Simulation summary

According to PBEsol, NbTi (Pm-3m) (on the lattice of NbRu) has a mean density of states in a window of roughly ±0.2 eV centred on E$_F$ of 1.663 states/eV per atom and an average electron speed at the Fermi level of 4.496 10⁵ m/s.
At the r2SCAN level, orthorhombic ZrTi$_3$O$_8$ (Immm, No. 71) (+2% biaxial (001) strain at constant perpendicular cell length) shows an average nearest-neighbour interatomic distance of 1.990 angstrom, a shortest Zr nearest-neighbour distance of 2.082 angstrom and a maximum first-shell bond length around zirconium of 2.116 angstrom.
According to PET-OMat-S (machine-learned potential), cubic TaCo$_2$ (Fd$\bar{3}$m, No. 227) (+0.5% equibiaxial strain in (111)) has a volume per atom of 12.7 Å^3/atom. Experiment gives unstrained TaCo2 (Fd-3m) a volume of 12.59 Å³/atom (diffraction).
At the WC level, tetragonal InGa$_3$As$_4$ (P$\bar{4}$m2, No. 115) (remark: doubtful: the gap is so narrow that the bands may be crossed or inverted) shows a calculated E$_g$ of 0.02 eV. Measurements on In0.25Ga0.75As (alloy, F-43m) find a band gap of 1.18 eV (film, strained on GaAs, optical measurement).
According to LDA, cubic ZrC (F$\bar{4}$3m, No. 216) (using the SnC cell parameters) has a B$_0$ of 156 GPa. Experimentally, unstrained ZrC (NaCl type (B1), Fm-3m) has a bulk modulus of 214.2 GPa (298 K, sample density 6.118 g/cm3).
According to PBE+D3(BJ), hexagonal NbMoS$_2$Se$_2$ (P$\bar{6}$m2, No. 187) has a volume per atom of 19.1 Å^3/atom.
At the LDA level, trigonal Al$_3$PAsSb (P3m1, No. 156) shows a single-crystal elastic constant C33 of 139.8 GPa, a single-crystal elastic constant C44 of 32.41 GPa, a Poisson's ratio (Hill) of 0.274, a hardness (Vickers, empirical estimate) of 5.662 GPa, a polycrystalline longitudinal sound velocity of 5.771 km s⁻¹ and a S-wave velocity of the polycrystalline material of 3.221 km s⁻¹.
At the PBEsol level, orthorhombic BaSrRu$_2$O$_6$ (Imm2, No. 44) (at 10 GPa) shows a maximum first-shell bond length around oxygen of 1.962 angstrom and a (V − V$_0$)/V$_0$ of -4.756 %.
At the PBEsol level, orthorhombic Co$_2$PtNi (Pmmm, No. 47) (using the Co$_2$PtPd cell parameters) shows an average nearest-neighbour interatomic distance of 2.506 angstrom and a Ni-site bond length averaged over the 12 nearest neighbours of 2.588 angstrom.
According to PBEsol, SrCaZrPtO6 (Pmmm) has a crystal density of 6.497 g/cm^3, an average nearest-neighbour interatomic distance of 2.152 angstrom, an a-axis lattice constant of 4.103 angstrom, a lattice parameter b of 5.604 angstrom, a c of 5.668 angstrom and a Pt-site bond length averaged over the 6 nearest neighbours of 1.989 angstrom.
According to PET-OMAD-S (machine-learned potential), tetragonal Ta$_2$Si (I4/mcm, No. 140) (+1% equibiaxial strain in (001)) has a volume per atom of 16.0 Å^3/atom.
According to RPBE, orthorhombic CoNi$_2$Si$_6$ (Immm, No. 71) (+0.75% equibiaxial strain in (001)) (remark: doubtful: it includes the strain energy of another functional's geometry) has an elastic strain energy of -4.978 meV/atom.